First-principles data

Measurements on RhHf (Pm-3m) find a = 3.227 Å (CsCl type, X-ray diffraction). Calculations on B2 RhHf with optB86b-vdW yield a unit-cell parameter a of 3.245 Å.

Measurements on Pd3La (Pm-3m) find a = 4.233 Å (ordered Cu3Au type). Calculations on L12 Pd3La with revPBE+D3 yield a unit-cell parameter a of 4.139 Å.

Calculations on Li2MoO6Te in P2_1/c with r2SCANh yield a unit-cell parameter a of 5.366 Å, a unit-cell parameter b of 13.048 Å, a length of lattice vector c of 8.410 Å and a β of 124.50 degrees.

Experiment gives Ca2Ge (Pnma) a = 7.734, b = 4.834, c = 9.069 Å (diffraction, on the paper's own axes). With MS2, we obtain for Ca2Ge in Pnma a unit-cell parameter a of 7.633 Å, a unit-cell parameter b of 4.833 Å and a length of lattice vector c of 9.003 Å.